First-principles data

* orthorhombic Bi$_2$WO$_6$ (Pca2$_1$, #29): DFT (r2SCAN) enthalpy of formation -1.83 eV per atom [experiment: formation enthalpy = -1441 kJ/mol (oxide-melt solution calorimetry)]
* beryllonite (NaBePO4) (#14): r²SCAN0 calculated min. direct gap 8.95 eV